Computed values

compound; space group; theory; modulus of rigidity (G) [GPa]; Young's modulus (Y) [GPa]; Poisson's ratio (μ); density ρ [g/cm³]; B [GPa]; Ranganathan–Ostoja-Starzewski anisotropy index; experiment
Pd6NiV2; Fmmm, no. 69; r2SCAN; 73.9; 195; 0.32; 10.5; 182; 0.61; -
manganese gallium selenide; I-42m, no. 121; r2SCAN; 21.1; 54.0; 0.28; 4.85; 40.7; 1.4; MnGa2Se4 (low-pressure tetragonal phase, I-4): bulk modulus = 44 GPa (high-pressure X-ray diffraction)